DFT results

cesium strontium iridium hydride (CsSrIrH₆) in F4̄3m, in the CsBaIrH₆ lattice by DFT-PBEsol -> lowest Γ-point phonon frequency excluding acoustic modes (imaginary reported as negative) 51.29 cm⁻¹, mean clamped-ion dielectric constant 3.595, direction-averaged n(0) 1.896, extraordinary minus ordinary refractive index 0.000
strontium indium oxide (Sr₃InO) in Pm3̄m by DFT (LDA) -> lowest Γ-point phonon frequency excluding acoustic modes (imaginary reported as negative) 86.51 cm⁻¹
intermetallic YRu₂Ga₃ in P6/mmm by DFT-HSE06 -> lowest Γ-point phonon frequency excluding acoustic modes (imaginary reported as negative) 71.63 cm⁻¹
wurtzite ZnTe in P63mc, +2.25% shear strain between [1-100] and [11-20] by DFT-PBEsol -> lowest Γ-point phonon frequency excluding acoustic modes (imaginary reported as negative) 40.78 cm⁻¹, mean phonon thermal conductivity κ_ph at a temperature of 300 K 16.86 W/mK, lattice thermal conductivity perpendicular to the c axis at 300 K 17.06 W/mK, c-axis phonon thermal conductivity κ_ph at T = 300 K 16.46 W/mK, orientation-averaged phonon thermal conductivity at 300 K for isotopically pure material 17.47 W/mK [lab value: unstrained ZnTe (F-43m): thermal conductivity = 18 W/(m K) (300 K), thermal conductivity = 0.18 W/(cm K) (300 K, lattice part), thermal conductivity = 13.21 W/(m K) (295 K, photopyroelectric diffusivity and effusivity)]
intermetallic Cu₅Ag in F4̄3m by DFT-PBEsol -> lowest Γ-point phonon frequency excluding acoustic modes (imaginary reported as negative) 52.21 cm⁻¹, electron-phonon coupling constant λ 0.231, 300 K electron mean free path 17.59 nm
intermetallic CrMn₂Ni in P4/mmm, uniaxial strain ε = +1.5% along [100] by DFT-r2SCAN (remark: doubtful) -> lowest Γ-point phonon frequency excluding acoustic modes (imaginary reported as negative) 174.0 cm⁻¹
titanium gallium silicide (TiGaSi) in Cmcm, uniaxial strain ε = +1.6% along [010] by DFT-PBEsol -> lowest Γ-point phonon frequency excluding acoustic modes (imaginary reported as negative) 105.1 cm⁻¹
zinc gallium scandium oxide (Zn₂Ga₃ScO₈) in R3̄m by SevenNet-0 (machine-learned potential) -> lowest Γ-point phonon frequency excluding acoustic modes (imaginary reported as negative) 112.3 cm⁻¹
MnGa2S4 in I-4, -3% biaxial strain in the (001) plane by DFT-r2SCAN -> lowest Γ-point phonon frequency excluding acoustic modes (imaginary reported as negative) 103.1 cm⁻¹
sodium lanthanum telluride (NaLaTe₂) in R3̄m by PBEsol+D3(BJ) -> lowest Γ-point phonon frequency excluding acoustic modes (imaginary reported as negative) 97.24 cm⁻¹
SnHgAg₂S₂Se₂ in Fmm2, (001) biaxial strain, ε = -2.4% by PET-OMAD-S (machine-learned potential) -> lowest Γ-point phonon frequency excluding acoustic modes (imaginary reported as negative) 19.44 cm⁻¹
Ge2SSe2Te in P3m1, on the lattice of Pt2SSe2Te by r2SCAN+rVV10 -> lowest Γ-point phonon frequency excluding acoustic modes (imaginary reported as negative) 41.43 cm⁻¹
Al₄NP₂As in R3m, in the Ga₄NP₂As lattice by DFT-PBEsol -> lowest Γ-point phonon frequency excluding acoustic modes (imaginary reported as negative) 67.22 cm⁻¹
tantalum titanium vanadium nitride (TaTiVN₃) in P6̄ by DFT-PBEsol -> lowest Γ-point phonon frequency excluding acoustic modes (imaginary reported as negative) 199.1 cm⁻¹, ρ_ab (phonon-limited, 300 K) 32.26 uOhm cm, e-ph resistivity at 300 K (I ∥ c) 19.39 uOhm cm, electron-phonon coupling constant λ 0.275, 300 K electron mean free path 8.730 nm
intermetallic Zr₂ReRh in P4/mmm, in the Zr₂FeRh lattice by MACE-MPA-0 (machine-learned potential) -> lowest Γ-point phonon frequency excluding acoustic modes (imaginary reported as negative) 121.8 cm⁻¹
Sn2Ge3 in R-3m by DFT-PBEsol -> lowest Γ-point phonon frequency excluding acoustic modes (imaginary reported as negative) 28.63 cm⁻¹, mean phonon thermal conductivity κ_ph at a temperature of 300 K 7.203 W/mK, lattice thermal conductivity perpendicular to the c axis at 300 K 8.725 W/mK, orientation-averaged phonon thermal conductivity at 300 K for isotopically pure material 7.597 W/mK